When Ag5Au in P4/mmm is calculated with DFT-r2SCAN, the Ag 4d partial density of states at the Fermi level per eV per Ag atom is 0.039 and the Au 5d partial density of states at the Fermi level per eV per Au atom is 0.083.
We ran r²SCAN+rVV10 shifted to the HSE06 gap on C9H12N6OS in P-1 and found that its index of refraction at 589 nm for light polarized 37° from the c-axis is 1.60, its refractive index at 589 nm for light polarized at 12° to b is 1.83 and its principal refractive index at 589 nm (34° from a) is 1.95.
When K3YBi2Se6 in C2/m, monoclinic is calculated with r²SCAN+rVV10, the electron effective mass along [100] is 0.34 m_e, the me* along b is 0.35 m_e and the me* (⊥ ab) is 8.1 m_e.
We ran r²SCAN+U on Sc2Ti4O9 in Cc, monoclinic and found that its Bader partial charge averaged over Sc sites is 2.08 e, its Bader partial charge averaged over Ti sites is 2.05 e and its Bader partial charge averaged over O sites is -1.37 e.
When CdS (cadmium sulphide) in R3m, rhombohedral is calculated with r²SCAN+rVV10, the volume per atom is 25 A^3/atom. Experiment gives CdS (F-43m) a volume of 24.81 Å³/atom (diffraction).
We ran DFT-r2SCAN on Ba2MgZn in P4/mmm, tetragonal and found that its distance between the nearest barium and zinc atoms is 3.54 Å and its distance between the nearest barium and magnesium atoms is 3.79 Å.
When Y5Te7 in C2/m, monoclinic is calculated with r²SCAN+rVV10, the average volume of yttrium atoms by Bader partitioning is 16.8 Å^3 and the average volume of tellurium atoms by Bader partitioning is 42.6 Å^3.
We ran DFT-r2SCAN on MnAl3 in P42/mnm, tetragonal and found that its elastic stiffness constant C11 is 186 GPa, its elastic stiffness constant C12 is 31.2 GPa, its elastic stiffness constant C13 is 71.7 GPa, its elastic stiffness constant C33 is 116 GPa, its elastic stiffness constant C44 is 100 GPa and its elastic stiffness constant C66 is 87.4 GPa.
We ran r²SCAN+rVV10 on SrNiSb in P-6m2 and found that its R(450 nm) is 25 %, its R(550 nm) is 49 %, its R(633 nm) is 39 % and its R(650 nm) is 38 %.
When La3Ni2Ga4 in C2/m is calculated with DFT-r2SCAN, the average volume of lanthanum atoms by Bader partitioning is 22.5 Å^3, the average volume of nickel atoms by Bader partitioning is 19.7 Å^3 and the average volume of gallium atoms by Bader partitioning is 21.9 Å^3.
We ran r²SCAN+rVV10 on C18H16BrN in P-1, triclinic and found that its elastic stiffness constant C44 is 2.4 GPa, its elastic stiffness constant C55 is 6.4 GPa, its elastic stiffness constant C66 is 3.8 GPa, its elastic stiffness constant C14 is 0.0 GPa, its elastic stiffness constant C15 is 2.6 GPa and its elastic stiffness constant C16 is -0.5 GPa.
We ran DFT-r2SCAN on Y6AsP2Se3 in C2/m and found that its bare Drude plasma energy is 4.02 eV, its minimum Drude plasma frequency over polarization directions is 3.38 eV, its lowest bulk plasmon energy is 1.77 eV, its width Δ(ħω) of the transparency band above the plasmon is 0.40 eV, its fraction of incident sunlight absorbed by an opaque specimen is 55 % and its luminous transmittance of a 10 nm thick film is 78 %.
We ran DFT-r2SCAN on Ce8VS17 in C2/m, monoclinic and found that its electron density-of-states effective mass is 13 m_e, its CB effective density of states at room temperature is 1.1e+21 cm^-3, its energy of the next same-spin conduction band above the lowest conduction band is 0.00 eV, its separation between the spin-up and spin-down conduction band minima is 0.23 eV, its hole effective mass is 10 m_e and its density of states effective mass of holes is 5.0 m_e.
When NaCuOsO5 in C2/c, monoclinic is calculated with r²SCAN+U, the distance between the nearest osmium and oxygen atoms is 1.82 Å, the distance between the nearest copper and oxygen atoms is 1.90 Å and the distance between the nearest sodium and oxygen atoms is 2.36 Å.
When Hf3Ga in Pm-3m, cubic is calculated with DFT-r2SCAN, the Bader partial charge averaged over Hf sites is 0.46 e and the Bader partial charge averaged over Ga sites is -1.38 e.
We ran DFT-r2SCAN on YMgPd4 in F-43m and found that its nearest-neighbour Pd–Pd distance is 2.65 Å, its distance between the nearest magnesium and palladium atoms is 3.12 Å and its distance between the nearest yttrium and palladium atoms is 3.12 Å.
When Ba2PtCuAl4 in Amm2, orthorhombic is calculated with DFT-r2SCAN, the electron occupation of the 5p subshell per barium atom is 6.0, the Ba 5p-band center vs. EF (occupied states) is -13.85 eV, the electron occupation of the 5d subshell per platinum atom is 9.1, the Pt 5d-band center vs. EF (occupied states) is -3.96 eV, the electron occupation of the 3d subshell per copper atom is 9.7 and the Cu 3d-band center vs. EF (occupied states) is -3.60 eV.
We ran DFT-r2SCAN on Ca3CePu2N6 in C2/m, monoclinic and found that its enthalpy of formation is -1.5 eV/atom.
We ran DFT-r2SCAN on VMnRuAl in P4mm and found that its V 3d partial density of states at the Fermi level per eV per V atom is 0.92, its Mn 3d partial density of states at the Fermi level per eV per Mn atom is 0.99, its Ru 4d partial density of states at the Fermi level per eV per Ru atom is 0.78 and its Al 3p partial density of states at the Fermi level per eV per Al atom is 0.19.
We ran DFT-r2SCAN on BaPt2Ga4 in Immm and found that its K0 is 91 GPa.
We ran DFT-r2SCAN on BaCu2F8 in I422, tetragonal and found that its enthalpy of formation is -2.3 eV/atom.
When Hg2Tl7 in P-3m1 is calculated with DFT-r2SCAN, the R(450 nm) is 68 %, the R(550 nm) is 79 %, the R(633 nm) is 79 % and the R(650 nm) is 79 %.
We ran r²SCAN + SOC on C15H12Ag2N4O6S in P-1 and found that its VB spin splitting is 0.00 meV, its spin-splitting parameter α of the valence band is 0.00 eV Å, its conduction band spin-splitting energy is 0.00 meV and its conduction band spin splitting parameter αc is 0.00 eV Å.
We ran r²SCAN+U on SrNpZrO6 in P-31c, trigonal and found that its average volume of strontium atoms by Bader partitioning is 18.1 Å^3, its average volume of neptunium atoms by Bader partitioning is 14.3 Å^3, its average volume of zirconium atoms by Bader partitioning is 10.4 Å^3 and its average volume of oxygen atoms by Bader partitioning is 16.5 Å^3.